First-principles data

We ran DFT-PBEsol on Pb2HfSnO6 in P4/mmm and found that its electron effective mass is 0.28 electron masses.

We ran DFT-PBE on wurtzite InN in P63mc (-0.75% biaxial strain in the (10-10) plane) and found that its volume is 15.8 Å³ per atom. In experiments on unstrained InN (P63mc), the volume is 15.39 Å³/atom (diffraction).

We ran DFT (LDA) on Al4P2AsSb in Pmm2 (ε_[010] = +1%, uniaxial) and found that its computed band gap is 0.49 eV.

We ran DFT-PBEsol on Al5Co2MnPtIr in Pm and found that its magnetic moment is 0.06 μB per atom.

We ran DFT-PBE on Ba2TiRuO6 in P4/mmm (-1.5% biaxial strain in the (001) plane) (remark: doubtful) and found that its magnetic moment is 0.01 μB per atom.

When a sheet of W2MoS5Se is calculated with DFT-PBEsol (remark: doubtful), the electron affinity is 4.17 eV.

When Sc5InN6 in P2/m (under biaxial strain of +2.4% in the (001) plane, other dimensions fixed) is calculated with DFT-r2SCAN, the hole mass (harmonic mean over directions) is 0.476 m_e, the energy relative to the unstrained cell is 20.99 meV/atom and the mean in-plane stress, positive in tension is 11.47 GPa.

We ran PET-MAD-S 1.6 (machine-learned potential) on AgKBr2 in P4/mmm and found that its volume is 26.7 Å³ per atom.

When Os4GeSi3 in R3 is calculated with DFT (LDA) (remark: doubtful), the electron effective mass is 1.30 electron masses.

We ran DFT-r2SCAN on NaLiAl2Se4 in C2221 (remark: doubtful: it includes the strain energy of another functional's geometry) and found that its formation energy is -1.21 eV per atom.

We ran AM05 on rock-salt lanthanum monosulphide in Fm-3m (at 4.5 gigapascals) and found that its computed band gap is 0.00 eV. In experiments on LaS (Fm-3m) at ambient pressure, the band gap is 0 eV (a metal, no gap).

We ran DFT-PBEsol on Sn2TeS in P4/mmm and found that its density is 5.947 g/cm³, its mean distance to the nearest neighbour is 3.025 Å, its lattice constant a is 4.278 Å, its lattice constant c is 6.057 Å and its mean distance from the Sn site to its 6 nearest neighbours is 3.026 Å.

We ran DFT-PBEsol on AgAuO in Cmme (remark: doubtful) and found that its formation energy is -0.03 eV per atom.

When CdZnSSe in Pmm2 (ε_[001] = -0.8%, uniaxial) is calculated with DFT-PBE (remark: without LO-TO splitting), the highest zone-center phonon is 255 cm⁻¹.

When anatase-type SnO2 in I41/amd is calculated with PET-OMAD-S (machine-learned potential), the bulk modulus is 151 GPa. In experiments on SnO2 (rutile, P42/mnm), the bulk modulus is 212.3 GPa.

When YB6 in Pm-3m (+1.5% biaxial strain in the (111) plane) is calculated with DFT-PBEsol, the density of states within about 0.2 eV of the Fermi level is 0.121 states/eV per atom, the energy relative to the unstrained cell is 2.121 meV/atom and the mean in-plane stress, positive in tension is 2.702 GPa.